Relaxed structures from a DFT study of Mn on In's site in InP (F-43m)

They can include metastable forms and reference structures, such as a clean host or a free molecule. Learned potentials proposed many of the starting structures, and made any amorphous part.

A periodic cell (In26MnP27, charge +2, net moment 2 μB), relaxed in HSE06:
54
Lattice="-8.8286 0 8.8286 0 8.8286 8.8286 -8.8286 8.8286 0" pbc="T T T"
In -5.891 5.902 0.024
In -0.016 2.928 2.939
In -5.87 2.963 2.93
In -2.932 0.045 2.95
In -8.801 5.892 2.973
P -4.411 4.419 4.415
P -7.35 7.356 4.443
P -10.298 10.302 4.444
In -5.9 0.048 5.877
In -2.956 2.961 5.895
In -11.771 5.883 5.891
In -5.877 5.89 5.898
In -0.039 5.9 5.863
In -8.831 8.84 5.906
P -7.364 4.402 7.357
P -10.308 7.337 7.367
P -4.407 7.368 7.35
P -13.247 10.298 7.365
P -7.356 10.292 7.37
P -10.295 13.243 7.359
In -5.92 2.921 8.823
In -8.825 5.89 8.826
In -2.936 5.907 8.799
In -11.774 8.841 8.824
In -5.879 8.844 8.831
In -8.827 11.788 8.83
Mn -8.831 17.64 8.834
P -10.295 4.401 10.291
P -7.348 7.341 10.292
P -13.25 7.36 10.309
P -16.248 10.204 10.269
P -10.303 10.29 10.293
P -4.404 10.301 10.291
P -13.242 13.238 10.293
P -7.362 13.242 10.306
P -10.231 16.22 10.278
In -8.82 8.841 11.748
In -11.773 5.888 11.752
In -5.889 5.883 11.765
In -14.721 8.855 11.783
In -11.767 11.786 11.765
P -10.309 7.363 13.216
P -13.244 10.307 13.247
P -7.36 10.306 13.217
P -16.189 13.238 13.243
P -10.301 13.234 13.248
P -13.244 16.18 13.245
In -11.75 8.868 14.712
In -14.717 11.787 14.721
In -8.831 11.753 14.72
P -10.22 10.202 16.228
P -13.247 13.236 16.198
P -16.243 16.222 16.221
In -11.732 11.745 17.637

A periodic cell (In26MnP27, charge -1, net moment 5 μB), relaxed in HSE06 with forces of up to 0.13 eV/Å left:
54
Lattice="-8.8286 0 8.8286 0 8.8286 8.8286 -8.8286 8.8286 0" pbc="T T T"
In -5.889 2.953 2.94
P -4.414 4.424 4.414
P -7.358 7.36 4.402
P -10.303 10.305 4.408
In -2.941 2.953 5.887
In -5.89 5.904 5.887
In -8.83 8.835 5.875
P -7.354 4.411 7.354
P -10.3 7.356 7.356
P -4.403 7.36 7.357
P -13.248 10.304 7.354
P -7.356 10.301 7.357
P -10.3 13.254 7.357
In -8.828 5.882 8.829
In -11.78 8.835 8.828
In -5.877 8.835 8.829
In -8.829 11.786 8.828
Mn -8.823 17.611 8.834
In -14.744 11.75 8.851
In -11.757 14.737 8.857
P -16.248 10.251 10.235
P -10.303 4.411 10.304
P -13.253 7.36 10.3
P -7.355 7.357 10.303
P -10.299 10.301 10.302
P -4.408 10.304 10.305
P -13.247 13.233 10.295
P -7.356 13.255 10.301
P -10.272 16.225 10.268
In -14.745 8.871 11.74
In -17.633 11.749 11.741
In -11.769 5.904 11.768
In -8.828 8.835 11.782
In -11.778 11.778 11.781
In -14.711 14.707 11.775
In -8.862 14.738 11.754
In -11.755 17.639 11.754
P -13.241 10.287 13.245
P -16.191 13.233 13.239
P -13.241 16.183 13.244
P -10.299 7.359 13.256
P -7.352 10.304 13.251
P -10.291 13.233 13.251
In -11.739 8.871 14.747
In -8.854 11.745 14.747
In -14.705 11.778 14.707
In -17.626 14.737 14.73
In -11.774 14.707 14.711
In -14.73 17.639 14.731
P -13.235 13.233 16.195
P -16.216 16.225 16.217
P -10.23 10.242 16.258
In -11.739 11.746 17.634
In -14.73 14.737 17.626

A periodic cell (In26MnP27, charge +4), relaxed in HSE06 with forces of up to 0.12 eV/Å left:
54
Lattice="-8.8286 0 8.8286 0 8.8286 8.8286 -8.8286 8.8286 0" pbc="T T T"
In -5.907 5.919 0.018
In -2.935 2.951 0.057
In -2.94 0.038 2.94
In -0.046 2.945 2.935
In -8.8 5.913 2.93
In -5.89 2.967 2.958
P -4.412 4.417 4.418
P -7.364 7.36 4.418
P -10.304 10.288 4.423
In -5.897 0.019 5.901
In -8.777 2.936 5.898
In -2.954 2.963 5.891
In -11.768 5.898 5.88
In -5.881 5.9 5.877
In -0.019 5.914 5.909
In -2.916 8.817 5.902
In -8.834 8.857 5.895
P -7.359 4.421 7.361
P -10.298 7.335 7.351
P -4.424 7.362 7.363
P -13.233 10.278 7.359
P -7.358 10.287 7.36
P -10.291 13.231 7.365
In -5.903 2.93 8.781
In -8.819 5.917 8.822
In -2.939 5.906 8.791
In -11.76 8.841 8.823
In -5.897 8.857 8.836
In -8.832 11.788 8.835
Mn -8.828 17.619 8.839
P -16.405 10.113 10.094
P -10.138 16.362 10.122
P -10.285 4.432 10.294
P -13.24 7.35 10.293
P -7.346 7.338 10.3
P -10.295 10.27 10.298
P -4.425 10.29 10.309
P -13.245 13.219 10.286
P -7.364 13.231 10.296
In -14.741 8.829 11.734
In -11.771 5.897 11.775
In -5.882 5.893 11.769
In -8.82 8.84 11.761
In -11.763 11.792 11.761
P -10.285 7.352 13.242
P -13.241 10.283 13.241
P -7.357 10.278 13.238
P -16.188 13.23 13.24
P -10.29 13.217 13.246
P -13.238 16.178 13.237
In -14.714 11.795 14.711
P -13.238 13.225 16.189
P -10.091 10.086 16.431
P -16.348 16.359 16.351

A periodic cell (In26MnP27, charge -2, net moment 4 μB), relaxed in HSE06 with forces of up to 0.19 eV/Å left:
54
Lattice="-8.8286 0 8.8286 0 8.8286 8.8286 -8.8286 8.8286 0" pbc="T T T"
P -4.413 4.417 4.414
P -7.354 7.357 4.389
P -10.29 10.31 4.405
In -5.899 5.896 5.882
In -8.819 8.827 5.874
In -11.768 11.775 5.888
P -4.397 7.344 7.349
P -7.362 4.404 7.356
P -10.306 7.367 7.354
P -13.251 10.31 7.366
P -7.36 10.298 7.355
P -10.299 13.246 7.359
In -8.836 5.89 8.821
In -11.783 8.829 8.84
In -5.875 8.827 8.815
Mn -0.015 8.817 8.815
In -8.821 11.772 8.836
In -14.736 11.767 8.866
In -11.744 14.74 8.858
P -10.303 4.403 10.293
P -13.265 7.355 10.303
P -7.355 7.358 10.299
P -16.232 10.273 10.253
P -10.302 10.299 10.3
P -4.405 10.292 10.297
P -13.235 13.247 10.3
P -7.349 13.239 10.306
P -10.26 16.222 10.271
In -14.739 8.873 11.744
In -17.619 11.768 11.748
In -8.844 14.723 11.748
In -11.772 5.896 11.76
In -8.84 8.825 11.78
In -11.768 11.769 11.789
In -5.886 11.762 11.772
In -14.706 14.72 11.781
In -11.741 17.638 11.752
P -13.244 10.289 13.243
P -10.293 13.246 13.241
P -13.238 16.198 13.248
P -10.306 7.347 13.262
P -7.361 10.291 13.252
P -16.186 13.247 13.252
In -11.75 8.869 14.737
In -14.698 11.769 14.719
In -8.867 11.755 14.728
In -17.628 14.74 14.744
In -11.77 14.702 14.714
In -14.735 17.638 14.744
P -10.26 10.266 16.225
P -13.244 13.248 16.192
P -16.215 16.223 16.228
In -11.759 11.754 17.617
In -14.737 14.724 17.64

A periodic cell (In26MnP27, charge -4, net moment 2 μB), relaxed in HSE06:
54
Lattice="-8.8286 0 8.8286 0 8.8286 8.8286 -8.8286 8.8286 0" pbc="T T T"
In -5.876 2.928 2.95
P -4.415 4.411 4.416
P -7.365 7.343 4.391
P -10.299 10.29 4.391
In -5.88 5.896 5.891
In -8.822 8.823 5.873
In -11.78 11.737 5.881
In -8.798 14.73 5.947
P -7.354 4.415 7.351
P -10.299 7.357 7.359
P -4.388 7.351 7.361
P -13.272 10.286 7.356
P -7.345 10.289 7.355
P -10.309 13.22 7.35
Mn -8.834 0.06 8.824
In -8.815 5.88 8.843
In -11.787 8.824 8.833
In -5.849 8.828 8.841
In -8.828 11.761 8.829
In -5.949 14.729 8.787
In -14.732 11.758 8.861
In -11.707 14.73 8.864
P -10.173 16.249 10.173
P -10.307 4.413 10.303
P -13.269 7.341 10.289
P -7.348 7.37 10.306
P -16.233 10.278 10.255
P -10.302 10.288 10.31
P -4.38 10.305 10.306
P -7.355 13.226 10.299
P -13.24 13.26 10.296
In -14.747 8.853 11.739
In -8.863 14.728 11.711
In -11.7 17.574 11.707
In -11.769 5.894 11.776
In -8.816 8.825 11.806
In -17.625 11.759 11.757
In -11.78 11.777 11.781
In -14.694 14.721 11.791
P -13.247 10.281 13.237
P -16.19 13.262 13.245
P -10.309 13.265 13.234
P -13.241 16.235 13.244
P -10.299 7.35 13.265
P -7.354 10.307 13.271
In -11.74 8.863 14.745
In -14.706 11.777 14.701
In -8.863 11.778 14.727
In -11.782 14.723 14.702
In -14.787 17.574 14.777
P -10.261 10.292 16.223
P -13.252 13.263 16.174
P -16.316 16.25 16.311
In -11.758 11.776 17.621

A periodic cell (In26MnP27, charge -3, net moment 3 μB), relaxed in HSE06:
54
Lattice="-8.8286 0 8.8286 0 8.8286 8.8286 -8.8286 8.8286 0" pbc="T T T"
P -4.412 4.413 4.412
P -7.367 7.352 4.385
P -10.298 10.301 4.389
In -5.886 5.913 5.879
In -8.829 8.832 5.867
In -11.781 11.747 5.878
In -8.797 14.727 5.944
P -7.354 4.419 7.347
P -10.307 13.22 7.35
P -4.386 7.346 7.365
P -10.303 7.362 7.353
P -13.273 10.299 7.358
P -7.357 10.285 7.362
Mn -8.834 0.044 8.837
In -8.835 5.888 8.828
In -11.795 8.828 8.827
In -5.861 8.836 8.835
In -8.823 11.773 8.835
In -5.94 14.726 8.787
In -14.722 11.781 8.859
In -11.712 14.721 8.857
P -16.224 10.296 10.249
P -10.18 16.227 10.174
P -10.31 4.413 10.309
P -13.278 7.35 10.289
P -7.355 7.358 10.304
P -10.303 10.287 10.294
P -4.378 10.293 10.309
P -7.338 13.223 10.307
P -13.228 13.261 10.31
In -14.746 8.868 11.74
In -8.854 14.72 11.716
In -11.694 17.563 11.716
In -11.779 5.915 11.768
In -8.831 8.836 11.789
In -5.876 11.742 11.779
In -17.623 11.77 11.76
In -11.768 11.769 11.785
In -14.698 14.72 11.795
P -13.242 10.284 13.245
P -10.305 13.266 13.235
P -13.246 16.231 13.246
P -10.291 7.345 13.269
P -7.354 10.292 13.271
P -16.183 13.257 13.254
In -11.735 8.868 14.746
In -14.708 11.768 14.713
In -8.866 11.768 14.718
In -11.79 14.72 14.7
In -14.781 17.568 14.785
P -10.249 10.283 16.233
P -13.251 13.254 16.18
P -16.313 16.239 16.308
In -11.761 11.764 17.619

A periodic cell (In26MnP27, charge +1, net moment 3 μB), relaxed in HSE06:
54
Lattice="-8.8286 0 8.8286 0 8.8286 8.8286 -8.8286 8.8286 0" pbc="T T T"
In -2.951 0.037 2.949
In -5.891 2.964 2.938
In -8.824 5.918 2.946
In -2.937 5.876 2.939
In -8.836 11.747 2.931
P -4.414 4.412 4.414
P -7.346 7.355 4.426
P -10.296 10.296 4.432
In -5.881 0.038 5.877
In -2.939 2.968 5.889
In -11.765 5.889 5.893
In -5.889 5.875 5.891
In -8.821 8.827 5.897
In -5.892 11.778 5.893
P -4.424 7.363 7.347
P -7.369 4.387 7.359
P -10.293 7.35 7.362
P -13.225 10.295 7.362
P -7.362 10.305 7.363
P -10.293 13.26 7.364
In -5.9 2.919 8.815
In -14.713 5.918 8.837
In -8.829 5.877 8.829
In -2.938 5.926 8.813
In -11.759 8.826 8.836
In -5.897 8.83 8.826
In -2.93 11.744 8.818
In -8.824 11.79 8.832
Mn -8.826 17.646 8.83
P -10.295 4.387 10.292
P -13.231 7.356 10.312
P -7.364 7.351 10.295
P -16.224 10.192 10.262
P -10.294 10.306 10.294
P -4.425 10.298 10.295
P -13.242 13.236 10.296
P -7.357 13.264 10.3
P -10.261 16.252 10.276
In -5.894 5.889 11.761
In -14.703 8.835 11.784
In -8.833 8.831 11.761
In -11.764 11.778 11.767
P -10.308 7.361 13.234
P -13.242 10.314 13.243
P -7.362 10.3 13.231
P -16.188 13.238 13.242
P -10.298 13.24 13.243
P -13.244 16.172 13.242
In -8.839 5.925 14.717
In -11.772 8.849 14.712
In -8.845 11.743 14.727
P -10.251 10.196 16.235
P -13.242 13.238 16.187
P -16.209 16.252 16.224

A periodic cell (In26MnP27, charge +4, net moment 2 μB), relaxed in HSE06:
54
Lattice="-8.8286 0 8.8286 0 8.8286 8.8286 -8.8286 8.8286 0" pbc="T T T"
In -2.936 2.946 0.042
In -5.875 5.883 0.032
In -2.948 0.034 2.945
In -0.034 2.943 2.933
In -8.802 5.884 2.947
In -5.883 2.969 2.951
P -4.413 4.427 4.415
P -7.365 7.36 4.413
P -10.305 10.296 4.419
In -5.88 0.034 5.884
In -8.794 2.943 5.899
In -2.948 2.965 5.876
In -11.761 5.887 5.894
In -5.886 5.912 5.879
In -0.034 5.883 5.881
In -8.84 8.856 5.889
In -5.894 11.785 5.889
P -7.358 4.427 7.361
P -10.298 7.339 7.356
P -4.42 7.364 7.365
P -13.23 10.297 7.351
P -7.362 10.279 7.361
P -10.297 13.224 7.359
In -5.89 2.946 8.786
In -8.827 5.911 8.83
In -2.954 5.881 8.79
In -11.761 8.856 8.816
In -5.897 8.854 8.84
In -8.83 11.787 8.828
Mn -8.821 17.61 8.836
P -16.263 10.239 10.213
P -10.254 16.219 10.246
P -10.295 4.425 10.301
P -7.354 7.341 10.304
P -13.236 7.36 10.294
P -10.295 10.278 10.299
P -4.426 10.297 10.307
P -13.246 13.223 10.3
P -7.36 13.225 10.297
In -11.772 5.912 11.775
In -5.894 5.886 11.764
In -14.729 8.847 11.753
In -8.817 8.853 11.764
In -11.764 11.786 11.764
P -10.292 7.365 13.246
P -13.241 10.289 13.243
P -7.352 10.295 13.239
P -16.187 13.224 13.24
P -13.241 16.159 13.245
P -10.297 13.217 13.252
In -11.759 8.849 14.73
P -13.235 13.216 16.187
P -16.23 16.218 16.241
P -10.214 10.229 16.282

A periodic cell (In26MnP27, charge +2, net moment 4 μB), relaxed in HSE06:
54
Lattice="-8.8286 0 8.8286 0 8.8286 8.8286 -8.8286 8.8286 0" pbc="T T T"
Mn -8.827 8.828 0.003
In -2.948 0.037 2.947
In -5.894 2.968 2.935
In -8.826 5.925 2.944
In -8.834 11.744 2.931
P -4.412 4.404 4.415
P -7.346 7.348 4.426
P -10.299 10.292 4.431
In -5.884 0.037 5.879
In -2.934 2.969 5.895
In -11.769 5.892 5.888
In -5.891 5.878 5.895
In -8.823 8.834 5.896
P -4.422 7.356 7.347
P -7.367 4.377 7.359
P -10.296 7.339 7.361
P -13.227 10.29 7.358
P -7.36 10.301 7.362
P -10.292 13.264 7.363
In -14.715 5.926 8.835
In -8.829 5.877 8.829
In -2.938 5.93 8.816
In -11.761 8.834 8.834
In -5.894 8.837 8.828
In -14.727 11.745 8.819
In -8.825 11.801 8.832
P -10.296 4.376 10.292
P -13.231 7.349 10.312
P -7.361 7.341 10.296
P -16.223 10.18 10.264
P -10.295 10.301 10.297
P -4.423 10.296 10.297
P -13.245 13.234 10.292
P -7.359 13.264 10.3
P -10.251 16.255 10.267
In -11.762 5.879 11.766
In -5.891 5.891 11.766
In -14.702 8.841 11.785
In -8.829 8.837 11.763
In -11.766 11.791 11.767
P -10.309 7.356 13.235
P -13.243 10.309 13.242
P -7.36 10.297 13.233
P -16.193 13.234 13.241
P -10.294 13.236 13.243
P -13.243 16.176 13.242
In -8.837 5.93 14.717
In -11.775 8.857 14.71
In -8.848 11.744 14.727
In -14.718 11.791 14.719
P -10.254 10.187 16.229
P -13.242 13.236 16.193
P -16.22 16.256 16.234
In -11.757 11.744 17.641

A periodic cell (In26MnP27, charge +2, net moment 2 μB), relaxed in DD-RSH-CAM with forces of up to 0.16 eV/Å left:
54
Lattice="-8.8286 0 8.8286 0 8.8286 8.8286 -8.8286 8.8286 0" pbc="T T T"
In -5.886 5.895 0.024
In -0.017 2.935 2.943
In -5.871 2.964 2.93
In -2.939 0.041 2.952
In -8.807 5.885 2.973
P -4.412 4.421 4.416
P -7.354 7.358 4.439
P -10.302 10.305 4.44
In -5.893 0.041 5.876
In -2.955 2.962 5.895
In -11.769 5.88 5.894
In -5.878 5.896 5.892
In -0.031 5.892 5.861
In -8.833 8.841 5.9
P -7.362 4.408 7.354
P -10.307 7.34 7.365
P -4.409 7.37 7.351
P -13.246 10.3 7.363
P -7.358 10.294 7.368
P -10.294 13.243 7.358
In -11.739 2.925 8.814
In -5.913 2.93 8.818
In -8.825 5.89 8.825
In -2.941 5.901 8.797
In -11.772 8.84 8.823
In -5.881 8.844 8.831
In -8.828 11.784 8.829
Mn -8.827 17.631 8.836
P -10.296 4.406 10.294
P -7.351 7.344 10.294
P -13.249 7.362 10.309
P -16.221 10.252 10.295
P -10.303 10.291 10.298
P -4.408 10.303 10.293
P -13.242 13.237 10.294
P -7.365 13.241 10.306
P -10.275 16.179 10.316
In -11.772 5.892 11.755
In -5.89 5.882 11.762
In -8.819 8.841 11.753
In -14.72 8.855 11.779
In -11.767 11.781 11.764
P -10.308 7.363 13.222
P -13.244 10.304 13.247
P -7.355 10.308 13.22
P -16.184 13.235 13.241
P -13.243 16.173 13.244
P -10.304 13.23 13.251
In -11.752 8.869 14.713
In -14.717 11.783 14.72
In -8.827 11.759 14.715
P -10.244 10.243 16.208
P -13.246 13.235 16.198
P -16.201 16.18 16.181

A periodic cell (In26MnP27, net moment 4 μB), relaxed in DD-RSH-CAM with forces of up to 0.18 eV/Å left:
54
Lattice="-8.8286 0 8.8286 0 8.8286 8.8286 -8.8286 8.8286 0" pbc="T T T"
In -2.92 0.016 2.921
In -5.883 2.943 2.946
P -4.414 4.409 4.414
P -7.354 7.357 4.404
P -10.288 10.3 4.409
In -5.909 0.017 5.907
In -8.851 2.94 5.913
In -2.947 2.942 5.88
In -11.773 5.897 5.885
In -5.884 5.901 5.88
In -8.823 8.828 5.882
P -7.353 4.418 7.355
P -10.3 7.359 7.36
P -4.405 7.354 7.353
P -13.248 10.3 7.367
P -7.352 10.298 7.353
P -10.303 13.227 7.354
In -11.743 2.938 8.806
In -8.828 5.892 8.829
In -11.778 8.83 8.835
In -5.879 8.829 8.822
In -8.829 11.769 8.828
In -11.762 14.723 8.833
Mn -8.822 17.623 8.834
In -5.912 2.943 8.85
P -10.303 4.418 10.303
P -13.252 7.355 10.303
P -7.354 7.36 10.3
P -16.237 10.257 10.251
P -10.304 10.299 10.305
P -4.409 10.299 10.292
P -13.246 13.242 10.301
P -7.355 13.23 10.304
P -10.269 16.191 10.27
In -8.806 2.945 11.747
In -11.776 5.901 11.774
In -5.883 5.897 11.772
In -8.835 8.829 11.775
In -14.735 8.87 11.75
In -11.778 11.78 11.777
In -8.839 14.721 11.766
P -13.24 10.295 13.246
P -7.367 10.299 13.247
P -16.18 13.241 13.24
P -13.242 16.195 13.244
P -10.304 7.356 13.252
P -10.301 13.239 13.25
In -11.747 8.869 14.739
In -14.706 11.78 14.711
In -17.651 14.722 14.72
P -10.241 10.249 16.242
P -13.234 13.241 16.187
P -16.217 16.19 16.214
In -14.724 14.722 17.649

A periodic cell (In26MnP27, charge -1, net moment 5 μB), relaxed in DD-RSH-CAM with forces of up to 0.15 eV/Å left:
54
Lattice="-8.8286 0 8.8286 0 8.8286 8.8286 -8.8286 8.8286 0" pbc="T T T"
In -5.889 2.953 2.94
P -4.414 4.424 4.414
P -7.357 7.36 4.402
P -10.304 10.306 4.409
In -2.941 2.954 5.886
In -5.889 5.904 5.886
In -8.83 8.835 5.875
P -7.353 4.413 7.353
P -10.299 7.357 7.357
P -4.403 7.36 7.357
P -13.247 10.306 7.353
P -7.357 10.301 7.358
P -10.3 13.254 7.356
In -8.828 5.882 8.829
In -11.781 8.834 8.828
In -5.876 8.834 8.829
In -14.74 11.754 8.85
In -8.829 11.786 8.828
Mn -8.823 17.609 8.834
In -11.762 14.732 8.857
P -16.236 10.264 10.247
P -10.304 4.413 10.305
P -13.254 7.36 10.3
P -7.355 7.357 10.302
P -10.299 10.301 10.301
P -4.409 10.305 10.305
P -13.247 13.233 10.297
P -7.356 13.256 10.301
P -10.287 16.211 10.282
In -14.741 8.871 11.744
In -17.634 11.753 11.745
In -11.77 5.904 11.769
In -8.828 8.834 11.782
In -11.778 11.777 11.78
In -14.712 14.708 11.774
In -8.862 14.733 11.759
In -11.761 17.64 11.759
P -13.241 10.289 13.245
P -16.189 13.233 13.238
P -13.241 16.181 13.244
P -10.299 7.359 13.255
P -7.352 10.305 13.25
P -10.293 13.232 13.251
In -11.742 8.87 14.744
In -8.852 11.749 14.744
In -14.706 11.777 14.708
In -17.626 14.732 14.725
In -11.774 14.707 14.712
In -14.725 17.64 14.726
P -10.242 10.255 16.246
P -13.234 13.232 16.193
P -16.201 16.212 16.202
In -11.743 11.75 17.635
In -14.725 14.732 17.626

A periodic cell (In26MnP27, charge +4), relaxed in DD-RSH-CAM with forces of up to 0.19 eV/Å left:
54
Lattice="-8.8286 0 8.8286 0 8.8286 8.8286 -8.8286 8.8286 0" pbc="T T T"
In -2.925 0.015 2.933
In -5.883 2.973 2.926
In -8.807 11.735 2.926
P -4.403 4.418 4.415
P -7.358 7.339 4.415
P -10.314 10.302 4.424
In -5.905 5.886 5.898
In -14.733 8.834 5.912
In -8.841 8.845 5.869
In -11.765 11.796 5.908
P -4.397 7.339 7.342
P -7.362 4.377 7.362
P -10.307 7.341 7.363
P -13.252 10.302 7.353
P -7.355 10.29 7.361
P -10.303 13.258 7.354
In -8.838 5.895 8.835
In -5.869 8.848 8.825
In -11.79 8.852 8.815
In -8.829 11.803 8.811
In -14.76 11.723 8.864
In -11.735 14.766 8.86
Mn -8.829 17.593 8.853
P -16.319 10.162 10.202
P -10.211 16.327 10.201
P -10.293 4.384 10.302
P -7.339 7.338 10.293
P -13.249 7.351 10.316
P -10.291 10.294 10.3
P -4.41 10.3 10.305
P -13.251 13.23 10.274
P -7.353 13.254 10.31
In -14.752 8.857 11.741
In -8.864 14.765 11.718
In -11.757 5.904 11.762
In -8.814 8.853 11.773
In -11.783 11.786 11.762
In -14.702 14.72 11.799
P -10.284 7.351 13.242
P -13.233 10.28 13.246
P -7.338 10.302 13.24
P -16.205 13.23 13.242
P -13.247 16.206 13.243
P -10.282 13.227 13.251
In -11.735 8.858 14.737
In -8.852 11.726 14.736
In -14.714 11.785 14.701
In -11.794 14.72 14.687
In -17.623 14.761 14.755
P -13.236 13.221 16.214
P -10.176 10.154 16.316
P -16.276 16.306 16.284
In -11.725 11.731 17.625
In -14.741 14.762 17.609

A periodic cell (In26MnP27, charge +4, net moment 4 μB), relaxed in DD-RSH-CAM with forces of up to 0.12 eV/Å left:
54
Lattice="-8.8286 0 8.8286 0 8.8286 8.8286 -8.8286 8.8286 0" pbc="T T T"
In -5.883 5.895 0.022
In -0.009 2.937 2.942
In -5.877 2.962 2.928
In -2.937 0.04 2.952
In -8.811 5.89 2.966
P -4.41 4.409 4.416
P -7.351 7.351 4.435
P -10.304 10.306 4.431
In -5.888 0.045 5.881
In -2.948 2.963 5.9
In -5.883 5.9 5.894
In -0.029 5.896 5.871
In -8.84 8.848 5.89
P -4.406 7.363 7.349
P -7.361 4.395 7.353
P -10.305 7.334 7.366
P -13.246 10.301 7.361
P -7.356 10.283 7.364
P -10.295 13.24 7.358
In -5.908 2.933 8.828
In -8.828 5.891 8.825
In -2.942 5.902 8.803
In -11.781 8.846 8.82
In -5.878 8.852 8.834
In -8.829 11.788 8.826
Mn -8.831 17.645 8.838
P -10.3 4.393 10.296
P -7.351 7.338 10.295
P -13.247 7.353 10.313
P -16.209 10.248 10.297
P -10.301 10.283 10.296
P -4.399 10.303 10.295
P -13.242 13.236 10.293
P -7.362 13.235 10.308
P -10.277 16.174 10.313
In -11.769 5.896 11.757
In -5.886 5.888 11.769
In -8.819 8.85 11.76
In -14.719 8.861 11.779
In -11.772 11.786 11.764
P -10.304 7.357 13.229
P -13.245 10.298 13.248
P -7.355 10.306 13.231
P -16.187 13.235 13.24
P -10.302 13.232 13.247
P -13.246 16.175 13.242
In -11.754 8.879 14.714
In -14.719 11.791 14.717
In -8.845 11.764 14.716
In -11.776 14.718 14.713
P -10.251 10.241 16.203
P -13.247 13.235 16.199
P -16.191 16.176 16.186
In -11.74 11.757 17.623

A periodic cell (In26MnP27, charge -2, net moment 4 μB), relaxed in DD-RSH-CAM:
54
Lattice="-8.8286 0 8.8286 0 8.8286 8.8286 -8.8286 8.8286 0" pbc="T T T"
P -4.415 4.405 4.413
P -7.358 7.36 4.399
P -10.3 10.306 4.408
In -5.889 5.899 5.878
In -8.824 8.829 5.879
In -11.765 11.78 5.893
P -7.353 4.41 7.349
P -10.303 7.36 7.354
P -4.403 7.352 7.356
P -13.25 10.306 7.357
P -7.355 10.299 7.353
P -10.292 13.255 7.365
In -8.834 5.882 8.823
In -11.778 8.83 8.833
In -5.88 8.83 8.825
In -8.823 11.769 8.835
Mn -8.828 17.634 8.829
In -14.738 11.764 8.853
In -11.759 14.735 8.857
P -10.307 4.41 10.304
P -13.258 7.361 10.3
P -7.356 7.35 10.3
P -16.222 10.278 10.262
P -10.304 10.299 10.303
P -4.406 10.298 10.302
P -13.243 13.239 10.299
P -7.361 13.256 10.296
P -10.28 16.208 10.284
In -17.632 11.763 11.747
In -11.778 5.899 11.768
In -8.831 8.83 11.777
In -14.734 8.868 11.751
In -11.772 11.772 11.786
In -5.895 11.774 11.761
In -14.709 14.717 11.777
In -8.852 14.729 11.762
In -11.752 17.642 11.754
P -13.242 10.29 13.244
P -16.189 13.24 13.243
P -10.292 13.24 13.247
P -13.238 16.197 13.248
P -10.3 7.352 13.253
P -7.354 10.299 13.25
In -11.749 8.865 14.736
In -14.702 11.772 14.712
In -8.858 11.754 14.735
In -17.629 14.736 14.728
In -11.77 14.708 14.715
In -14.732 17.642 14.733
P -10.262 10.268 16.225
P -13.239 13.239 16.192
P -16.2 16.208 16.207
In -11.75 11.755 17.629
In -14.722 14.729 17.633

A periodic cell (In26MnP27, charge -4, net moment 2 μB), relaxed in DD-RSH-CAM:
54
Lattice="-8.8286 0 8.8286 0 8.8286 8.8286 -8.8286 8.8286 0" pbc="T T T"
In -2.948 5.882 2.952
P -4.417 4.391 4.413
P -7.355 7.348 4.378
P -10.285 10.292 4.408
In -11.754 5.879 5.906
In -5.884 5.889 5.872
In -8.806 8.805 5.877
In -11.768 11.74 5.891
In -8.808 14.72 5.923
P -7.353 4.428 7.348
P -4.395 7.355 7.342
P -7.344 10.292 7.346
P -10.289 7.372 7.372
P -13.257 10.289 7.37
P -10.304 13.23 7.36
Mn -8.833 0.029 8.825
In -11.746 2.95 8.799
In -8.809 5.887 8.847
In -11.783 8.807 8.85
In -5.86 8.825 8.824
In -8.834 11.736 8.824
In -11.738 14.725 8.848
In -5.932 14.708 8.798
In -5.912 2.94 8.852
P -10.304 4.424 10.307
P -13.275 7.339 10.303
P -7.344 7.383 10.309
P -16.218 10.291 10.267
P -10.31 10.289 10.316
P -4.393 10.305 10.296
P -7.368 13.225 10.287
P -13.246 13.259 10.29
P -10.259 16.226 10.253
In -14.739 8.86 11.744
In -8.855 14.712 11.726
In -11.732 17.63 11.748
In -8.83 8.82 11.801
In -17.628 11.767 11.754
In -11.772 11.784 11.774
In -5.891 11.754 11.766
In -14.701 14.719 11.785
P -13.25 10.307 13.234
P -16.193 13.263 13.239
P -10.302 13.263 13.24
P -10.312 7.351 13.265
P -7.362 10.307 13.259
P -13.229 16.208 13.257
In -11.753 8.876 14.728
In -14.716 11.782 14.708
In -8.859 11.781 14.732
In -14.748 17.629 14.747
P -10.272 10.294 16.211
P -13.248 13.254 16.185
P -16.234 16.226 16.229

A periodic cell (In26MnP27, charge -3, net moment 3 μB), relaxed in DD-RSH-CAM with forces of up to 0.11 eV/Å left:
54
Lattice="-8.8286 0 8.8286 0 8.8286 8.8286 -8.8286 8.8286 0" pbc="T T T"
P -4.417 4.406 4.414
P -7.357 7.362 4.392
P -10.299 10.293 4.402
In -5.883 5.905 5.88
In -8.824 8.825 5.878
In -11.77 11.761 5.886
P -7.355 4.423 7.351
P -10.306 7.363 7.356
P -4.396 7.357 7.351
P -13.259 10.298 7.354
P -7.348 10.285 7.356
P -10.298 13.237 7.361
Mn -8.834 0.006 8.827
In -8.824 5.896 8.834
In -11.786 8.83 8.832
In -5.864 8.819 8.834
In -14.731 11.77 8.85
In -8.827 11.751 8.831
In -11.75 14.723 8.85
P -10.305 4.419 10.302
P -13.263 7.359 10.3
P -7.348 7.359 10.31
P -16.216 10.292 10.267
P -10.305 10.288 10.308
P -4.399 10.298 10.299
P -13.24 13.247 10.293
P -7.36 13.234 10.296
P -10.267 16.21 10.265
In -14.734 8.873 11.749
In -11.741 17.63 11.748
In -11.778 5.899 11.774
In -8.828 8.821 11.789
In -17.634 11.766 11.755
In -11.771 11.772 11.78
In -5.879 11.757 11.773
In -14.699 14.708 11.789
In -8.845 14.724 11.751
P -13.244 10.299 13.241
P -7.36 10.303 13.25
P -16.192 13.243 13.247
P -10.294 13.25 13.241
P -13.241 16.212 13.248
P -10.31 7.356 13.258
In -11.752 8.869 14.733
In -14.707 11.768 14.715
In -8.85 11.767 14.732
In -17.638 14.722 14.734
In -11.774 14.713 14.713
In -14.745 17.636 14.74
P -10.272 10.291 16.21
P -13.243 13.245 16.19
P -16.22 16.209 16.216
In -11.75 11.763 17.635
In -14.734 14.723 17.635
